3R-WS2 (R3m), -2.25% biaxial strain in the (0001) plane / PBEsol+D3(BJ) / calculated band-gap energy 0.69 eV [experiment: unstrained WS2 (3R, R3m): optical gap = 2.07 eV]
monoclinic Na2LaYO4 (C2/m), uniaxially strained by -2% along [100] / r²SCAN / volume per atom 14.7 Å^3/atom
cubic Li4ZnCd3As4 (P-43m), at 4 GPa / GGA-PBE / hole eff. mass (directional harmonic avg.) 0.076 m₀
GaVO4 (P-421m) / SevenNet-0 (machine-learned potential) / volume per atom 10.5 Å^3/atom
LuCu2Li (Fm-3m), on the lattice of LuCu2In / GGA-PBEsol / density of states within about 0.2 eV of the Fermi energy 0.684 states/eV per atom / average Fermi velocity 5.433 10⁵ m/s
monoclinic NbW3Se6Te2 (Pm), uniaxially strained by +1.6% along [010] / PBE+D3(BJ) / ΔE vs. the undeformed cell 2.553 meV per atom / uniaxial stress σ (positive in tension) 2.437 GPa
Cd2ZnTe3 (Cm), +0.5% uniaxial strain along [001] / BLYP+D3 / calculated band-gap energy 0.58 eV
ZrTiS4 (P-3m1) / PBE+D3(BJ) (remark: doubtful: the gap is so narrow that the bands may be crossed or inverted) / calculated band-gap energy 0.07 eV
rhombohedral Nb3MoO6 (R3) / LDA (remark: doubtful: it includes the strain energy of another functional's geometry) / E_form -2.45 eV/atom
2H-MoTe2 (P6_3/mmc), under biaxial strain of +1% in the (0001) plane / rev-vdW-DF2 / minimum optical phonon frequency ω_min at the Γ point (imaginary modes negative) 25.56 cm-1
hexagonal Y2ScAlO6 (P-6m2), at 9 GPa / AM05 / volume per atom 12.0 Å^3/atom
Cu2WS4, isolated sheet, biaxially strained in plane by +1% / rev-vdW-DF2 / ΔE vs. the undeformed cell 1.580 meV per atom / avg. in-plane σ_2D (tension > 0) 0.588 N/m
rhombohedral Na3LiI4 (R-3m) / GGA-PBE / calculated band-gap energy 3.67 eV
α-SnSe (Pnma), -2.4% biaxial strain in the (100) plane / rev-vdW-DF2 / ΔE vs. the undeformed cell 8.859 meV per atom / average in-plane normal stress (+ tensile, − compressive) -2.254 GPa
paramelaconite (Cu4O3), under biaxial strain of +2.4% in the (001) plane / LDA / volume per atom 11.6 Å^3/atom [experiment: unstrained Cu4O3 (I41/amd): volume = 12.09 Å³/atom (diffraction)]
rhombohedral YSc2In2N5 (R3m) / SevenNet-l3i5+D3(BJ) (machine-learned potential) / E_form -1.15 eV/atom
monoclinic In2Al2N3As (Cm), uniaxially strained by +1.2% along [010] / PET-OMAD-S (machine-learned potential) / volume per atom 15.3 Å^3/atom
trigonal Ge3C (P3m1) / MACE-MPA-0 (machine-learned potential) / elastic tensor component C44 35.88 GPa
trigonal HgZnSe2 (P3m1), shear strain of +1.5% between the [11-20] and [1-100] directions / MACE-MPA-0+D3(BJ) (machine-learned potential) (remark: without LO-TO splitting) / maximum zone-center phonon frequency (no LO-TO splitting) 202 cm-1
In3SbBi2 (P3m1) / GGA-PBE / volume per atom 39.3 Å^3/atom
monoclinic Ge4SSe2Te (Pm), uniaxially strained by +1% along [100] / GLLB-SC / calculated band-gap energy 1.17 eV
KLaZr2O6 (Pmm2) / GGA-PBEsol / calculated band-gap energy 3.17 eV
tetragonal CsO2, at 0.5 GPa / GGA-PBEsol / volume per atom 21.6 Å^3/atom [experiment: CsO2 (I4/mmm) at ambient pressure: volume = 24.55 Å³/atom (diffraction)]
tetragonal NaMn2InSe4 (I-42m) / GGA-PBE / E_form -0.61 eV/atom